1. Ti2GeSi3 [P4/nmm]: PBEsol+DMFT maximum dynamically screened moment of a d shell in the paramagnetic state 0.185 μB, maximum equal-time d-shell moment 1.645 μB, m*/m_band 1.125
2. orthorhombic K2PdS2 [Immm, No. 71]: PBEsol+DMFT calculated electronic band gap 1.52 eV
3. rhombohedral Sn4PbSeTe4 [R3m, No. 160]: mTASK CBM effective mass 0.20 m_0
4. orthorhombic Na3Sr2CaAsSb2 [Amm2, No. 38]: DFT-PBEsol (remark: doubtful) εs 17.9
5. tetragonal CHN [I4mm], at 4.5 GPa: PET-OMAD-S+D3(BJ) (machine-learned potential) V/N 9.4 A^3/atom
6. AuGaSe2 [C2], on the lattice of AuInSe2: Hartree-Fock calculated electronic band gap 6.42 eV
7. CaInVF6 [P312]: HSEsol magnetic moment per atom 0.22 μB/atom
8. tetragonal Ti2Ni2GeSi [P4mm, No. 99]: DFT-PBEsol D(E) averaged from about 0.2 eV below to about 0.2 eV above EF 0.518 states/eV per atom, shear modulus (VRH average) 89.02 GPa, Young's modulus (Voigt–Reuss–Hill average) 227.6 GPa, elastic stiffness c11 257.7 GPa, elastic stiffness c12 115.3 GPa, elastic stiffness c13 118.3 GPa
9. triclinic NBrCl [P-1, No. 2]: r2SCAN+D3(BJ) (remark: without LO-TO splitting) ω_max(Γ) 2404 cm-1
10. tetragonal Al2CO [I-42d, No. 122]: DFT-PBEsol lowest zone-center optical phonon frequency (negative if imaginary) 264.3 cm-1
11. β-InSe, -1% uniaxial strain along [1-100]: HSE06+D3 calculated electronic band gap 1.34 eV; vs experiment: InSe (P63/mmc): band gap = 1.34 eV (as the energy of the lowest free exciton, at 17 K, by optical absorption, on a single crystal)
12. orthorhombic TaNbWSi6 [Fmm2, No. 42]: DFT-PBEsol ΔEf -0.51 eV/atom
13. wurtzite CdSe, -1% biaxial strain in the (10-10) plane: DFT-r2SCAN (remark: without LO-TO splitting) ω_max(Γ) 187 cm-1
14. CuGaW2O6 [R3], +1.6% biaxial strain in the (0001) plane, other dimensions held: DFT-r2SCAN lowest zone-center optical phonon frequency (negative if imaginary) -264.1 cm-1
15. orthorhombic NbTiMo2 [Imm2, No. 44]: r2SCAN+SOC V/N 16.3 A^3/atom
16. In2AsN [P4/mmm]: DFT-r2SCAN lowest zone-center optical phonon frequency (negative if imaginary) -186.9 cm-1